First-principles data

Within HSE06, Ti3TaAl4 in C2 (remark: doubtful: the average over energy may be far from the value at the Fermi level itself, and can even change the other way) is found to have a DOS within ~0.2 eV of EF of 0.505 states/eV per atom.
AgPbBr3 in P1 was studied in HSE06, where its calculated bandgap equals 3.3 eV.
Within MS0, Ag3PS4 in I-42m is found to have a V/N of 22 A^3/atom. In the lab, Ag3PS4 (Pmn21) shows a volume of 21.32 Å³/atom (diffraction).
LaNdRh4Pt6 in Immm was studied in PBEsol, where its ρ equals 14.72 g cm⁻³, its mean NN distance equals 2.708 Å, its a equals 5.266 Å, its lattice parameter b equals 8.645 Å, its c equals 9.245 Å and its average distance between La and its 18 nearest neighbours equals 3.305 Å.
Sc3PtIn2 in P4/mmm was studied in HISS, where its calculated bandgap equals 0.0 eV.
HfNbC2 in P-6m2 was studied in PBEsol, where its B0 equals 221 GPa.
Within HSE06+D3, SiF4 in I-43m is found to have a calculated bandgap of 10.2 eV.
Within PBEsol, NaScS2 in P-3m1 is found to have a lowest optical phonon frequency at Γ (imaginary shown as negative) of 119.7 1/cm, an ε∞ (isotropic average) of 6.266, a n_avg (long-wavelength limit, mean over directions) of 2.503 and a Δn (ne − no) of -0.483.
Within PBEsol, KAgZn3S3O in Cm is found to have a calculated bandgap of 0.5 eV.
HgHI in P1 was studied in SG4 (remark: doubtful: it includes the strain energy of another functional's geometry), where its formation energy per atom equals -0.2 eV per atom.
Within HSE06+D3(BJ), InAlSe2Te in Cm (+1.6% biaxial strain in the (001) plane) (remark: doubtful: the gap is so narrow that the bands may be crossed or inverted) is found to have a calculated bandgap of 0.1 eV.
NaLiH4O2BrI in Pm (at a pressure of 4 GPa) was studied in r2SCAN, where its static dielectric constant equals 7.